Computed values

BEEF-vdW gives MnTi3 (space group Immm, orthorhombic) a calculated band gap E_g of 0.0 eV.
GGA-PBEsol gives CdHg2Se3 (space group P3m1, trigonal) an average volume per atom of 29 Å3/atom.
vdW-DF-C09 gives AlPd3Zn2 (space group Cmmm, orthorhombic) a density of states N(E) averaged over approximately E_F ± 0.2 eV of 0.360 states/eV per atom.
HSE gives Nb5W (space group Cmmm, orthorhombic) an average volume per atom of 17 Å3/atom.
LDA predicts that Mo3Ta2Ti (space group Cmm2, orthorhombic) has a calculated band gap E_g of 0.0 eV.
GGA-PBEsol gives AlSb (space group P63/mmc, hexagonal) ((0001) in-plane biaxial strain of -1%) a density of states N(E) averaged over approximately E_F ± 0.2 eV of 0.383 states/eV per atom, a mean Fermi velocity ⟨v_F⟩ of 7.662 10⁵ m/s and a ⟨σ_∥⟩ (tension positive) of -0.448 GPa.
r²SCAN gives CsI4Li2Rb (space group Imm2, orthorhombic) ((100) in-plane biaxial strain of +2%) an average volume per atom of 43 Å3/atom.
In experiments on RuO2 (P42/mnm), the volume is 10.46 Å³/atom (diffraction). HSE predicts that RuO2 (space group Pa-3) has an average volume per atom of 9 Å3/atom.
PET-MAD-S 1.6 (machine-learned potential) gives Au2CaInS4 (space group I-42m, tetragonal) (remark: without LO-TO splitting) a top zone-centre optical mode of 314 cm-1.
HSE predicts that AlN2Sc (space group P4/mmm, tetragonal) ((001) plane strained biaxially by +2.4%, remaining dimensions unchanged) has a calculated direct band gap of 1.920 eV, a strain energy E_s of 18.21 meV atom⁻¹ and a ⟨σ_∥⟩ (tension positive) of 11.64 GPa.
r²SCAN+D3(BJ) predicts that CaI6MgV (space group P312, trigonal) ((0001) in-plane biaxial strain of -1%) has a maximum spin magnetic moment on a single atom of 2.783 μB, a strain energy E_s of 1.220 meV atom⁻¹ and a ⟨σ_∥⟩ (tension positive) of -0.557 GPa.
LDA gives Rb2LiBi (space group Cmcm) a formation energy from the elements of -0.5 eV/atom.
LDA (VWN) predicts that AgCs2F4Rb (space group Immm, orthorhombic) (remark: doubtful: it includes the strain energy of another functional's geometry) has a formation energy referenced to the Immm phases of Cs3AgF4 and Rb3AgF4 of 16.46 meV atom⁻¹.
LDA gives F6MgRa2 (space group I4/mmm, tetragonal) (lattice parameters set to Ba2MgF6 values) a calculated direct band gap of 6.454 eV.
HSE gives AgCu4In (space group Cmmm, orthorhombic) a density of states N(E) averaged over approximately E_F ± 0.2 eV of 0.239 states/eV per atom.
PET-OMat-S (machine-learned potential) predicts that LuCoIrGe2 (space group I-4m2) (+1.5% biaxial strain in the (001) plane) has a strain energy E_s of 5.188 meV atom⁻¹ and a ⟨σ_∥⟩ (tension positive) of 3.252 GPa.
SG4 predicts that Ti2TaVC4 (space group R-3m) has a formation energy from the elements of -0.8 eV/atom.
CHGNet 0.3.0 (machine-learned potential) gives antiperovskite Ca3OSn (space group Pm-3m, cubic) ((111) plane strained biaxially by +1.5%, remaining dimensions unchanged) (remark: without LO-TO splitting) a top zone-centre optical mode of 155 cm-1.
r²SCAN predicts that TiIrGe (space group P-6m2) (-1.5% uniaxial strain along [0001]) has a cell length a of 4.262 Å, a c-axis length of 2.822 Å, a ρ_calc of 11.70 g/cm^3, a ⟨d_NN⟩ of 2.581 Å, a minimum distance from Ti to its nearest neighbors of 2.822 Å and a longest center-to-vertex distance in the Ti coordination polyhedron of 2.837 Å.
HSE predicts that MgLu2SnO6 (space group R-3) has a calculated direct band gap of 5.654 eV.
GGA-PBEsol gives LiCuAl2S4 (space group I-4) an elastic Debye temperature θ_D of 398.1 K.
r²SCAN+D3(BJ) predicts that F8Na6Sr (space group R-3, rhombohedral) has an average ε_∞ of 1.871, a long-wavelength refractive index n_∞ averaged over polarisation directions of 1.368 and a refractive index difference n_e − n_o of 0.008.
HSE gives Cs4Mg2Zn2As3P (space group Fmm2) a formation energy from the elements of -0.6 eV/atom.
GGA-PBEsol gives Ca4FeN2NiPt2 (space group I4/mmm, tetragonal) a formation energy from the elements of -0.7 eV/atom.